Relaxed structures from a DFT study of Ir on Ge's site in Ge (Fd-3m)

They can include metastable forms and reference structures, such as a clean host or a free molecule. Learned potentials proposed many of the starting structures, and made any amorphous part.

A periodic cell (Ge53Ir, charge -2, net moment 1 μB), relaxed in HSE06:
54
Lattice="8.5147 -8.5147 0 8.5147 0 8.5147 0 -8.5147 8.5147" pbc="T T T"
Ge 7.973 -6.575 2.002
Ge 1.96 -0.532 2.002
Ge 4.971 -3.55 2.073
Ge 9.264 -10.594 3.5
Ge 6.432 -7.772 3.506
Ge 3.566 -4.952 3.546
Ge 7.803 -9.232 4.926
Ge 4.986 -6.393 4.935
Ge 10.657 -6.379 4.934
Ge 7.821 -3.56 4.939
Ge 2.122 -3.535 4.935
Ge 4.959 -0.704 4.938
Ge 9.308 -13.478 6.421
Ge 12.07 -10.652 6.376
Ge 6.404 -10.634 6.391
Ge 9.228 -7.806 6.365
Ge 3.568 -7.731 6.413
Ge 6.384 -4.963 6.376
Ge 7.83 -12.07 7.791
Ge 4.97 -9.209 7.789
Ge 10.647 -9.226 7.795
Ge 7.81 -6.387 7.795
Ge 13.487 -6.403 7.79
Ge 4.968 -3.551 7.796
Ge 10.629 -3.543 7.793
Ge 2.207 -6.336 7.915
Ge 7.748 -0.749 7.953
Ir 9.238 -16.31 8.979
Ge 6.452 -13.546 9.212
Ge 12.122 -13.43 9.235
Ge 14.847 -10.7 9.234
Ge 3.492 -10.581 9.213
Ge 9.238 -10.648 9.243
Ge 6.388 -7.798 9.243
Ge 12.07 -7.815 9.243
Ge 9.219 -4.964 9.244
Ge 10.659 -12.072 10.665
Ge 7.816 -9.22 10.657
Ge 13.492 -9.239 10.665
Ge 4.966 -6.374 10.665
Ge 10.641 -6.394 10.657
Ge 7.797 -3.539 10.664
Ge 12.021 -16.351 12.021
Ge 9.197 -13.537 12.016
Ge 14.929 -13.503 12.105
Ge 6.376 -10.662 12.06
Ge 12.045 -10.624 12.105
Ge 9.228 -7.806 12.116
Ge 13.487 -12.064 13.488
Ge 10.639 -9.215 13.561
Ge 7.82 -6.397 13.562
Ge 14.897 -16.393 14.938
Ge 12.057 -13.489 14.908
Ge 9.155 -10.641 14.945

A periodic cell (Ge53Ir, charge -3), relaxed in HSE06:
54
Lattice="8.5147 -8.5147 0 8.5147 0 8.5147 0 -8.5147 8.5147" pbc="T T T"
Ge 7.998 -6.604 2.07
Ge 4.965 -3.551 2.055
Ge 1.939 -0.489 2.071
Ge 9.264 -10.585 3.524
Ge 6.427 -7.772 3.534
Ge 3.565 -4.946 3.551
Ge 4.978 -6.388 4.94
Ge 7.809 -3.563 4.932
Ge 2.12 -3.534 4.937
Ge 4.955 -0.711 4.933
Ge 7.795 -9.235 4.95
Ge 10.66 -6.369 4.955
Ge 9.308 -13.479 6.4
Ge 12.08 -10.663 6.388
Ge 6.392 -10.645 6.407
Ge 9.226 -7.803 6.383
Ge 3.561 -7.731 6.391
Ge 6.366 -4.948 6.389
Ge 7.826 -12.09 7.792
Ge 4.949 -9.208 7.788
Ge 10.65 -9.232 7.802
Ge 7.798 -6.377 7.802
Ge 13.501 -6.402 7.786
Ge 4.969 -3.545 7.838
Ge 10.623 -3.517 7.791
Ge 2.135 -6.404 7.864
Ge 7.801 -0.685 7.864
Ir 9.226 -16.319 9.048
Ge 6.473 -13.575 9.241
Ge 12.067 -13.484 9.186
Ge 9.231 -10.659 9.242
Ge 3.46 -10.55 9.242
Ge 14.903 -10.633 9.186
Ge 6.374 -7.8 9.242
Ge 12.075 -7.809 9.241
Ge 9.219 -4.95 9.241
Ge 7.799 -3.505 10.65
Ge 10.655 -12.099 10.651
Ge 7.807 -9.224 10.653
Ge 13.513 -9.233 10.653
Ge 4.941 -6.372 10.654
Ge 10.641 -6.386 10.654
Ge 9.192 -13.536 12.042
Ge 12.024 -16.346 12.053
Ge 14.922 -13.489 12.074
Ge 6.366 -10.667 12.06
Ge 12.047 -10.63 12.075
Ge 9.224 -7.806 12.105
Ge 13.484 -12.06 13.477
Ge 10.641 -9.224 13.538
Ge 7.809 -6.386 13.538
Ge 14.883 -16.394 14.9
Ge 12.062 -13.474 14.924
Ge 9.141 -10.649 14.91

A periodic cell (Ge53Ir, charge -1, net moment 2 μB), relaxed in HSE06:
54
Lattice="8.5147 -8.5147 0 8.5147 0 8.5147 0 -8.5147 8.5147" pbc="T T T"
Ge 7.896 -6.481 2.133
Ge 4.966 -3.549 2.107
Ge 2.044 -0.61 2.135
Ge 9.225 -10.632 3.548
Ge 3.55 -4.963 3.549
Ge 6.392 -7.803 3.551
Ge 7.799 -9.229 4.966
Ge 4.963 -6.385 4.961
Ge 10.655 -6.375 4.969
Ge 2.128 -3.552 4.962
Ge 7.803 -3.546 4.959
Ge 4.969 -0.713 4.958
Ge 9.246 -13.49 6.39
Ge 6.385 -10.646 6.393
Ge 12.068 -10.65 6.387
Ge 3.543 -7.783 6.386
Ge 9.226 -7.803 6.387
Ge 6.379 -4.961 6.387
Ge 7.816 -12.071 7.792
Ge 4.961 -9.214 7.79
Ge 10.646 -9.226 7.799
Ge 7.803 -6.382 7.799
Ge 13.489 -6.394 7.79
Ge 4.966 -3.548 7.809
Ge 10.634 -3.537 7.793
Ge 7.837 -0.665 7.841
Ge 2.09 -6.435 7.85
Ir 9.22 -16.326 9.205
Ge 6.43 -13.526 9.217
Ge 12.053 -13.493 9.184
Ge 3.505 -10.597 9.218
Ge 9.228 -10.649 9.23
Ge 14.91 -10.631 9.184
Ge 6.381 -7.802 9.23
Ge 12.069 -7.806 9.23
Ge 9.222 -4.959 9.231
Ge 10.655 -12.078 10.628
Ge 7.808 -9.222 10.639
Ge 13.501 -9.231 10.629
Ge 4.953 -6.374 10.629
Ge 10.641 -6.388 10.639
Ge 7.798 -3.525 10.628
Ge 12.062 -16.313 12.067
Ge 9.232 -13.489 12.062
Ge 14.904 -13.476 12.052
Ge 6.383 -10.648 12.06
Ge 12.066 -10.641 12.052
Ge 9.225 -7.804 12.076
Ge 13.484 -12.06 13.469
Ge 10.651 -9.229 13.482
Ge 7.8 -6.378 13.482
Ge 14.902 -16.337 14.893
Ge 12.069 -13.472 14.909
Ge 9.207 -10.636 14.899

A periodic cell (Ge53Ir, charge -1), relaxed in HSE06 with forces of up to 0.26 eV/Å left:
54
Lattice="8.5147 -8.5147 0 8.5147 0 8.5147 0 -8.5147 8.5147" pbc="T T T"
Ge 7.913 -6.538 1.968
Ge 1.99 -0.587 1.966
Ge 4.968 -3.545 2.11
Ge 9.236 -10.603 3.487
Ge 6.416 -7.792 3.492
Ge 3.553 -4.958 3.548
Ge 7.798 -9.229 4.927
Ge 4.986 -6.392 4.935
Ge 10.646 -6.385 4.93
Ge 2.118 -3.531 4.938
Ge 4.957 -0.699 4.949
Ge 7.82 -3.553 4.953
Ge 9.295 -13.487 6.435
Ge 6.397 -10.638 6.379
Ge 12.057 -10.64 6.373
Ge 9.222 -7.807 6.364
Ge 3.558 -7.736 6.426
Ge 6.39 -4.971 6.373
Ge 7.82 -12.062 7.786
Ge 4.974 -9.214 7.782
Ge 10.638 -9.221 7.794
Ge 7.809 -6.39 7.794
Ge 13.47 -6.388 7.784
Ge 4.964 -3.551 7.77
Ge 10.637 -3.553 7.787
Ge 2.232 -6.312 7.965
Ge 7.729 -0.759 8.042
Ir 9.238 -16.302 8.993
Ge 6.411 -13.509 9.19
Ge 3.522 -10.616 9.189
Ge 9.227 -10.643 9.233
Ge 6.389 -7.803 9.232
Ge 12.061 -7.807 9.232
Ge 9.221 -4.966 9.232
Ge 12.148 -13.398 9.256
Ge 14.808 -10.733 9.255
Ge 10.638 -6.39 10.649
Ge 10.654 -12.051 10.655
Ge 7.811 -9.22 10.651
Ge 13.462 -9.241 10.657
Ge 4.984 -6.374 10.655
Ge 7.789 -3.562 10.657
Ge 12.024 -16.332 12.003
Ge 9.212 -13.528 12
Ge 14.925 -13.507 12.116
Ge 6.383 -10.649 12.067
Ge 12.034 -10.622 12.116
Ge 9.225 -7.804 12.1
Ge 13.482 -12.062 13.484
Ge 10.63 -9.199 13.557
Ge 7.828 -6.402 13.557
Ge 12.05 -13.489 14.887
Ge 14.913 -16.368 14.963
Ge 9.175 -10.615 14.972

A periodic cell (Ge53Ir, charge +1), relaxed in DD-RSH-CAM:
54
Lattice="8.5147 -8.5147 0 8.5147 0 8.5147 0 -8.5147 8.5147" pbc="T T T"
Ge 7.818 -6.38 2.12
Ge 2.135 -0.697 2.122
Ge 4.974 -3.54 2.167
Ge 9.211 -10.642 3.554
Ge 6.385 -7.811 3.554
Ge 3.544 -4.97 3.564
Ge 7.816 -9.21 4.97
Ge 4.959 -6.372 4.994
Ge 10.651 -6.381 4.973
Ge 2.145 -3.554 4.995
Ge 7.804 -3.526 4.994
Ge 4.989 -0.708 4.993
Ge 9.2 -13.492 6.412
Ge 6.395 -10.631 6.38
Ge 12.062 -10.625 6.405
Ge 3.533 -7.822 6.413
Ge 9.232 -7.796 6.394
Ge 6.402 -4.969 6.404
Ge 7.814 -12.033 7.804
Ge 4.993 -9.212 7.803
Ge 10.645 -9.208 7.813
Ge 7.82 -6.383 7.813
Ge 13.472 -6.378 7.807
Ge 10.653 -3.56 7.807
Ge 4.975 -3.539 7.79
Ge 2.062 -6.45 7.881
Ge 7.881 -0.634 7.87
Ge 6.386 -13.461 9.192
Ge 12.057 -13.485 9.213
Ge 3.567 -10.643 9.192
Ge 9.235 -10.632 9.239
Ge 14.922 -10.623 9.215
Ge 6.396 -7.793 9.239
Ge 12.069 -7.799 9.24
Ge 9.23 -4.961 9.24
Ir 9.228 -16.318 9.317
Ge 10.664 -12.051 10.631
Ge 7.819 -9.21 10.644
Ge 13.493 -9.223 10.633
Ge 4.975 -6.366 10.631
Ge 10.647 -6.383 10.644
Ge 7.805 -3.538 10.633
Ge 12.082 -16.289 12.067
Ge 9.26 -13.464 12.067
Ge 14.902 -13.463 12.062
Ge 6.406 -10.624 12.076
Ge 12.082 -10.64 12.062
Ge 9.233 -7.796 12.074
Ge 13.491 -12.053 13.481
Ge 10.66 -9.218 13.468
Ge 7.809 -6.371 13.468
Ge 14.928 -16.279 14.922
Ge 12.073 -13.474 14.896
Ge 9.271 -10.619 14.922

A periodic cell (Ge53Ir, net moment 1 μB), relaxed in DD-RSH-CAM:
54
Lattice="8.5147 -8.5147 0 8.5147 0 8.5147 0 -8.5147 8.5147" pbc="T T T"
Ge 7.857 -6.444 2.07
Ge 4.975 -3.539 2.15
Ge 2.074 -0.651 2.069
Ge 9.227 -10.628 3.534
Ge 6.396 -7.798 3.536
Ge 3.551 -4.961 3.565
Ge 7.813 -9.213 4.953
Ge 4.975 -6.376 4.975
Ge 10.651 -6.38 4.956
Ge 2.137 -3.541 4.977
Ge 7.813 -3.536 4.981
Ge 4.977 -0.702 4.979
Ge 9.247 -13.483 6.426
Ge 6.401 -10.629 6.382
Ge 12.066 -10.632 6.397
Ge 3.551 -7.779 6.422
Ge 9.232 -7.798 6.386
Ge 6.397 -4.963 6.397
Ge 7.822 -12.04 7.801
Ge 4.991 -9.209 7.799
Ge 10.647 -9.212 7.806
Ge 7.818 -6.382 7.806
Ge 13.472 -6.38 7.801
Ge 10.648 -3.556 7.803
Ge 4.974 -3.54 7.793
Ge 2.151 -6.375 7.918
Ge 7.804 -0.701 7.945
Ir 9.236 -16.306 9.184
Ge 6.399 -13.477 9.196
Ge 12.103 -13.441 9.234
Ge 14.872 -10.671 9.24
Ge 3.553 -10.629 9.196
Ge 9.235 -10.629 9.242
Ge 6.4 -7.795 9.241
Ge 12.065 -7.799 9.241
Ge 9.229 -4.963 9.242
Ge 10.664 -12.045 10.645
Ge 13.481 -9.225 10.648
Ge 4.984 -6.366 10.645
Ge 7.803 -3.547 10.648
Ge 7.82 -9.209 10.655
Ge 10.646 -6.383 10.654
Ge 12.063 -16.306 12.043
Ge 9.242 -13.485 12.042
Ge 14.916 -13.48 12.089
Ge 6.4 -10.63 12.079
Ge 12.064 -10.628 12.089
Ge 9.233 -7.796 12.095
Ge 13.491 -12.053 13.484
Ge 10.653 -9.207 13.514
Ge 7.82 -6.378 13.514
Ge 14.922 -16.315 14.942
Ge 12.066 -13.476 14.894
Ge 9.232 -10.617 14.945

A periodic cell (Ge53Ir, charge -2, net moment 1 μB), relaxed in DD-RSH-CAM:
54
Lattice="8.5147 -8.5147 0 8.5147 0 8.5147 0 -8.5147 8.5147" pbc="T T T"
Ge 7.979 -6.581 1.989
Ge 1.954 -0.526 1.989
Ge 4.971 -3.551 2.073
Ge 9.268 -10.588 3.494
Ge 6.438 -7.769 3.5
Ge 3.565 -4.953 3.547
Ge 7.803 -9.232 4.923
Ge 4.987 -6.395 4.933
Ge 10.657 -6.378 4.931
Ge 7.823 -3.56 4.938
Ge 2.12 -3.534 4.933
Ge 4.958 -0.702 4.936
Ge 9.314 -13.481 6.425
Ge 12.069 -10.651 6.374
Ge 6.405 -10.635 6.391
Ge 9.228 -7.806 6.363
Ge 3.565 -7.726 6.417
Ge 6.384 -4.963 6.374
Ge 7.831 -12.071 7.791
Ge 4.969 -9.208 7.789
Ge 10.647 -9.225 7.794
Ge 7.81 -6.387 7.795
Ge 13.489 -6.404 7.79
Ge 4.968 -3.552 7.793
Ge 10.629 -3.541 7.793
Ge 2.207 -6.336 7.925
Ge 7.749 -0.748 7.965
Ir 9.239 -16.31 8.97
Ge 6.454 -13.548 9.214
Ge 12.124 -13.428 9.239
Ge 14.844 -10.703 9.237
Ge 3.49 -10.579 9.214
Ge 9.238 -10.649 9.244
Ge 6.387 -7.798 9.244
Ge 12.07 -7.816 9.243
Ge 9.219 -4.964 9.245
Ge 10.658 -12.072 10.667
Ge 7.816 -9.219 10.658
Ge 13.493 -9.238 10.667
Ge 4.966 -6.376 10.668
Ge 10.64 -6.395 10.658
Ge 7.798 -3.538 10.666
Ge 12.016 -16.355 12.016
Ge 9.193 -13.543 12.01
Ge 14.932 -13.506 12.107
Ge 6.376 -10.662 12.06
Ge 12.042 -10.621 12.108
Ge 9.228 -7.806 12.119
Ge 13.487 -12.063 13.486
Ge 10.637 -9.214 13.568
Ge 7.822 -6.398 13.569
Ge 14.9 -16.399 14.942
Ge 12.057 -13.489 14.908
Ge 9.149 -10.638 14.95

A periodic cell (Ge53Ir, charge -3), relaxed in DD-RSH-CAM:
54
Lattice="8.5147 -8.5147 0 8.5147 0 8.5147 0 -8.5147 8.5147" pbc="T T T"
Ge 8.004 -6.612 2.058
Ge 4.964 -3.551 2.052
Ge 1.933 -0.482 2.06
Ge 9.267 -10.579 3.52
Ge 6.433 -7.769 3.531
Ge 3.564 -4.947 3.551
Ge 7.794 -9.236 4.949
Ge 4.978 -6.389 4.938
Ge 7.81 -3.564 4.929
Ge 2.119 -3.533 4.935
Ge 4.954 -0.711 4.93
Ge 10.662 -6.367 4.955
Ge 9.313 -13.48 6.403
Ge 12.08 -10.663 6.388
Ge 6.391 -10.646 6.407
Ge 9.226 -7.802 6.381
Ge 3.559 -7.726 6.394
Ge 6.366 -4.947 6.389
Ge 7.827 -12.092 7.793
Ge 4.947 -9.207 7.789
Ge 10.65 -9.232 7.801
Ge 7.797 -6.377 7.801
Ge 13.503 -6.403 7.786
Ge 4.969 -3.545 7.84
Ge 10.622 -3.515 7.792
Ge 2.136 -6.404 7.872
Ge 7.801 -0.685 7.872
Ir 9.227 -16.318 9.037
Ge 6.476 -13.579 9.244
Ge 12.068 -13.483 9.19
Ge 9.232 -10.659 9.243
Ge 14.903 -10.633 9.189
Ge 3.457 -10.547 9.245
Ge 6.374 -7.799 9.242
Ge 12.075 -7.81 9.241
Ge 9.218 -4.95 9.242
Ge 10.652 -12.101 10.653
Ge 7.807 -9.223 10.654
Ge 13.515 -9.231 10.655
Ge 4.939 -6.374 10.657
Ge 10.64 -6.387 10.655
Ge 7.801 -3.503 10.652
Ge 12.018 -16.348 12.049
Ge 9.189 -13.543 12.038
Ge 14.926 -13.492 12.074
Ge 6.366 -10.668 12.059
Ge 12.044 -10.627 12.074
Ge 9.224 -7.806 12.108
Ge 13.484 -12.06 13.473
Ge 10.64 -9.223 13.543
Ge 7.81 -6.386 13.544
Ge 14.884 -16.399 14.903
Ge 12.064 -13.471 14.925
Ge 9.136 -10.647 14.913

A periodic cell (Ge53Ir, charge -1, net moment 2 μB), relaxed in DD-RSH-CAM:
54
Lattice="8.5147 -8.5147 0 8.5147 0 8.5147 0 -8.5147 8.5147" pbc="T T T"
Ge 7.899 -6.483 2.127
Ge 4.966 -3.549 2.104
Ge 2.041 -0.607 2.129
Ge 9.227 -10.63 3.545
Ge 6.394 -7.801 3.548
Ge 3.55 -4.963 3.549
Ge 7.799 -9.229 4.964
Ge 4.963 -6.386 4.961
Ge 10.655 -6.375 4.969
Ge 2.127 -3.552 4.962
Ge 7.804 -3.545 4.958
Ge 4.969 -0.713 4.958
Ge 9.249 -13.493 6.393
Ge 12.068 -10.651 6.387
Ge 6.385 -10.646 6.394
Ge 3.539 -7.779 6.389
Ge 9.226 -7.803 6.386
Ge 6.378 -4.96 6.387
Ge 7.817 -12.072 7.792
Ge 4.96 -9.213 7.79
Ge 10.646 -9.226 7.799
Ge 7.803 -6.382 7.799
Ge 13.49 -6.395 7.79
Ge 4.966 -3.548 7.811
Ge 10.633 -3.536 7.793
Ge 7.845 -0.656 7.848
Ge 2.08 -6.444 7.858
Ir 9.22 -16.327 9.211
Ge 6.432 -13.528 9.218
Ge 12.049 -13.497 9.178
Ge 3.503 -10.594 9.219
Ge 9.228 -10.649 9.231
Ge 14.914 -10.627 9.179
Ge 6.38 -7.801 9.231
Ge 12.07 -7.807 9.231
Ge 9.222 -4.958 9.232
Ge 10.657 -12.081 10.627
Ge 7.809 -9.221 10.64
Ge 13.504 -9.231 10.628
Ge 4.951 -6.372 10.628
Ge 10.64 -6.389 10.64
Ge 7.798 -3.522 10.627
Ge 12.06 -16.314 12.064
Ge 9.23 -13.491 12.06
Ge 14.905 -13.477 12.05
Ge 6.382 -10.649 12.059
Ge 12.065 -10.64 12.051
Ge 9.225 -7.805 12.079
Ge 13.484 -12.06 13.468
Ge 10.652 -9.229 13.485
Ge 7.8 -6.377 13.485
Ge 14.905 -16.34 14.896
Ge 12.069 -13.472 14.91
Ge 9.203 -10.634 14.901

A periodic cell (Ge53Ir, charge -1), relaxed in DD-RSH-CAM with forces of up to 0.24 eV/Å left:
54
Lattice="8.5147 -8.5147 0 8.5147 0 8.5147 0 -8.5147 8.5147" pbc="T T T"
Ge 7.919 -6.543 1.958
Ge 1.984 -0.581 1.956
Ge 4.968 -3.545 2.112
Ge 9.239 -10.599 3.483
Ge 6.42 -7.789 3.487
Ge 3.553 -4.958 3.549
Ge 7.798 -9.229 4.925
Ge 4.987 -6.394 4.934
Ge 10.646 -6.385 4.928
Ge 2.115 -3.53 4.937
Ge 4.957 -0.697 4.949
Ge 7.822 -3.553 4.954
Ge 9.299 -13.49 6.439
Ge 6.398 -10.638 6.378
Ge 12.055 -10.639 6.37
Ge 9.222 -7.807 6.363
Ge 3.556 -7.732 6.43
Ge 6.392 -4.973 6.37
Ge 7.82 -12.063 7.785
Ge 4.974 -9.214 7.782
Ge 10.638 -9.22 7.794
Ge 7.81 -6.391 7.794
Ge 13.471 -6.388 7.783
Ge 4.962 -3.553 7.762
Ge 10.637 -3.552 7.786
Ge 2.233 -6.31 7.975
Ge 7.727 -0.761 8.053
Ir 9.237 -16.302 8.984
Ge 6.411 -13.509 9.192
Ge 3.522 -10.615 9.191
Ge 9.226 -10.642 9.233
Ge 6.389 -7.804 9.232
Ge 12.061 -7.807 9.231
Ge 9.221 -4.966 9.232
Ge 12.153 -13.392 9.261
Ge 14.802 -10.74 9.258
Ge 10.638 -6.39 10.649
Ge 10.653 -12.049 10.658
Ge 7.811 -9.219 10.65
Ge 13.461 -9.241 10.659
Ge 4.985 -6.375 10.657
Ge 7.79 -3.563 10.659
Ge 12.021 -16.335 11.998
Ge 9.209 -13.531 11.995
Ge 14.928 -13.51 12.119
Ge 6.383 -10.648 12.068
Ge 12.031 -10.619 12.119
Ge 9.225 -7.804 12.1
Ge 13.482 -12.062 13.481
Ge 10.628 -9.197 13.561
Ge 7.83 -6.404 13.561
Ge 12.051 -13.488 14.885
Ge 14.916 -16.372 14.967
Ge 9.171 -10.611 14.977
